- Bi4Mn2CaSr [No. 99], -2.4% uniaxial strain along [100]: PBEsol (remark: not the ground state) total magnetic moment per atom 0.97 μB/atom
- NiFe3B2 [No. 42], -3% uniaxial strain along [001], other dimensions held: LDA total magnetic moment per atom 0.87 μB/atom
- CuMgO2 [No. 166]: PBE+U total magnetic moment per atom 0.25 μB/atom
- Co3Rh3Ti2 [No. 115], +1.5% biaxial strain in the (001) plane: PBE (remark: doubtful) total magnetic moment per atom 0.24 μB/atom
- Pt6FeMn [No. 123]: revPBE total magnetic moment per atom 1.10 μB/atom
- FeCoPdNi [Pmmm], +3% uniaxial strain along [010]: PBEsol total magnetic moment per atom 1.41 μB/atom [lab value: unstrained FeCoPdNi (alloy, Fm-3m): saturation moment per atom = 1.453 μB (50 K, isothermal magnetization)]
- VAsH [No. 65]: r2SCAN (remark: not the ground state) total magnetic moment per atom 0.21 μB/atom
- CrN [I4/mmm], -2.4% uniaxial strain along [110]: PBE total magnetic moment per atom 0.00 μB/atom
- rutile cobalt(II) fluoride, -4.5% biaxial strain in the (001) plane, other dimensions held: PBE total magnetic moment per atom 0.00 μB/atom
- Ga3GdO6 [No. 12]: HSEsol total magnetic moment per atom 0.70 μB/atom
- rhombohedral bismuth ferrite, +1.6% uniaxial strain along [0001], other dimensions held: PBE (remark: not the ground state) total magnetic moment per atom 0.80 μB/atom [lab value: BiFeO3 (perovskite): saturation moment per atom = 0.01 μB (in a saturating field, 5 K, weak ferromagnetism of canted antiferromagnet, epitaxial film, SQUID magnetometry)]
- VSSe [No. 187]: r²SCAN+rVV10 total magnetic moment per atom 0.31 μB/atom
- Co6MoW [No. 187], at 10 GPa: PBEsol total magnetic moment per atom 0.15 μB/atom
- BaSrRu2O6 [Imm2], +0.8% biaxial strain in the (001) plane: PBE total magnetic moment per atom 0.39 μB/atom
- CrNb3Ti2N6 [No. 156], +2% uniaxial strain along [11-20]: PBEsol total magnetic moment per atom 0.18 μB/atom
- RuTiSr2O6 [No. 87]: PBEsol total magnetic moment per atom 0.20 μB/atom
- Fe4AsP [P4mm], -1.2% biaxial strain in the (001) plane: PBEsol total magnetic moment per atom 0.00 μB/atom
- Fe2Sb [No. 129], on the lattice of Fe2As: WC total magnetic moment per atom 1.04 μB/atom
- Co6Mn [No. 63]: PBEsol (remark: doubtful) total magnetic moment per atom 0.88 μB/atom
- NiFeB2 [No. 38], -2.4% uniaxial strain along [010]: PBE total magnetic moment per atom 0.23 μB/atom
- alpha-VSO5 [P4/n], spins alternating (100) planes: r²SCAN+rVV10 total magnetic moment per atom 0.00 μB/atom
- HgMnBa2S4 [No. 123]: HSE06 total magnetic moment per atom 0.61 μB/atom
- Fe4SbP [P4mm]: revPBE total magnetic moment per atom 0.00 μB/atom
- MnCo4SbO8 [No. 12]: PBE+U total magnetic moment per atom 0.29 μB/atom
- Fe6ZrGe6 [No. 191]: PBE total magnetic moment per atom 0.00 μB/atom
- Ni5Na6K2O10 [No. 8]: r2SCAN total magnetic moment per atom 0.09 μB/atom
- LiCrS2 [P-3m1], on the lattice of LiTiS2: r2SCAN total magnetic moment per atom 0.75 μB/atom
- iron(II) oxide (FeO) [No. 119]: r²SCAN+rVV10 total magnetic moment per atom 0.00 μB/atom
- MnRb2Te2 [No. 72], at 8 GPa: PBEsol+U total magnetic moment per atom 1.00 μB/atom
- Cr2FeS2Se2 [No. 12], +1.6% biaxial strain in the (001) plane: revPBE total magnetic moment per atom 0.29 μB/atom
- RuHfSrBaO6 [No. 216]: r²SCAN+rVV10 total magnetic moment per atom 0.20 μB/atom
- Ni3Co4Fe7 [No. 6]: PBEsol total magnetic moment per atom 1.82 μB/atom